r²SCAN+rVV10 gives orthorhombic Zn14As2S17 [Amm2, No. 38] a mean atomic volume of 21 Å³ per atom. r²SCAN+U gives orthorhombic CaTiO3 [Pnma] a harmonic volumetric phonon heat capacity ρc_v at 298 K calculated with r²SCAN+U of 2.89 MJ/(m³·K). r²SCAN+D4 gives WMoSe2S2 [P-6m2] an electron DOS mass of 1.94 m0, a smallest splitting between the lowest and next conduction bands near the conduction band minimum of 1.32 eV, an effective electron mass mn* in the direction of lowest mass of 0.42 m0, an energy separation to the next conduction band at the CBM of 1.35 eV, a density of states effective mass of holes mdh of 1.00 m0 and a smallest separation ΔE_min to the next band for near-edge hole states of 0.44 eV. r2SCAN predicts that rhombohedral CuVO3 [R3c, No. 161] has an E_form of -1.9 eV/atom. r²SCAN+rVV10 gives Cu3Au-type La3In a mean atomic volume of 32 Å³ per atom. In experiments on it, the volume is 32.88 Å³/atom (diffraction). LDA predicts that tetragonal YIrC [P4_2/mmc, No. 131] has an E_form of -0.5 eV/atom. r2SCAN predicts that orthorhombic ScZrSi4 [Amm2, No. 38] has an average 700–1350 nm optical absorption per particle volume for a small spherical nanoparticle in water of 4.4 μm² per μm³ and an average 400–700 nm optical absorption per particle volume for a small spherical nanoparticle in water of 11.9 μm² per μm³. BEEF-vdW against the same mixture predicts that orthorhombic Cu7Al2Sn [Amm2, No. 38] (compare: mixture) has a BEEF-vdW decomposition energy ΔEd (compound minus competing-phase mixture) of 36 meV per atom. r²SCAN, for the best-conducting or the mean polarisation predicts that cubic Ba2LuIrO6 [Fm-3m, No. 225] has a lowest plasmon resonance energy (max-conductivity or avg. polarization) of 0.95 eV. PBEsol predicts that tetragonal ScCoAl5 [P4/mmm, No. 123] has a resistivity of a square wire of width 8 nm at 300 K of 20.9 micro-ohm cm. HSE06 gives orthorhombic NaCuO [Cmcm, No. 63] an E_form of -1.0 eV/atom. HSE06 gives tetragonal Ba2MgF6 [I4/mmm, No. 139] a theoretical VBM–CBM gap of 9.0 eV.